DFT (r2SCAN) predicts that Cr substituting for B (7-fold site) in alpha-B (space group R-3m) (1 in 48) has a unit-cell parameter a of 4.987 Å, a unit-cell parameter c of 12.52 Å, an average bond length at the dopant site (7 nearest neighbors) of 2.124 Å and a lattice volume change on a per-atom basis of 2.063 %.
DFT (r2SCAN) predicts that the tetragonal IrMnCaGe2(100) surface (space group I-4m2, tetragonal) (8.0 Å thick) has a total magnetic moment per atom of 0.70 μ_B/atom.
HISS predicts that a (100) slab of orthorhombic barium trisulfide (BaS3) (space group Aea2, orthorhombic) (13.7 Å thick) has an EA of 2.56 eV.
GFN1-xTB (tight binding) gives InAl3AsP3 (space group Pmm2) a vt (polycrystal) of 2.971 km s⁻¹ and a θD^el of 350.1 K.
DFT (PBEsol) gives a neutral Al vacancy in hexagonal AlGaTi4N2 (space group P-6m2, hexagonal) (32 atoms per supercell, pure elements as reference) a formation energy of 3.24 eV.
r2SCAN+SOC predicts that the orthorhombic RuWV4(100) surface (space group Cmmm, orthorhombic) (4.2 Å thick) has a density of states N(E) averaged over approximately EF ± 0.2 eV of 1.358 states/eV per atom.
DFT (r2SCAN) predicts that a Ni-for-Fe substitution in monoclinic ferric arsenate (space group P2_1/c, monoclinic) (1 in every 8 substituted) (remark: not the ground state; doubtful: a missing or small moment may come from starting with too little spin, or none) has a net spin magnetisation per cell of 36 Bohr magnetons.
GLLB-SC gives a 2D sheet of monoclinic ZrTeS4 (space group C2/m, monoclinic) (1-layer-thick film) (remark: doubtful) an orientationally averaged effective hole mass (harmonic average) of 0.386 mₑ.
r2SCAN+SOC gives a neutral Ag-on-La antisite defect (next to 3 Ag and 4 Ni) in monoclinic AgNiLa2 (space group P2_1/m, monoclinic) (simulation box of 32 atoms) a density of states N(E) averaged over approximately EF ± 0.4 eV of 0.805 states/eV per atom.
DFT (PBEsol) gives the (10-10) surface of Sc2S3 (space group R-3c) (3.7 Å film) a specific surface energy of 0.51 J m-2.
HISS gives a neutral F vacancy (next to 2 Ni) in a sheet of NiBi2F8 (33-atom cell) a theoretical largest spacing between adjacent energy levels near the Fermi level of 4.173 eV, a theoretical HOMO-LUMO energy gap ΔEHL of 0.729 eV, a net spin magnetisation per cell of 5 Bohr magnetons and a maximum atom-resolved spin moment of 1.815 Bohr magnetons.
As measured, LaScO3 (Pnma) has a band gap of 6.0 eV (onset of optical conductivity). HISS+SOC gives monoclinic lanthanum scandate (LaScO3) (space group P2_1/m, monoclinic) a theoretical band gap of 6.03 eV.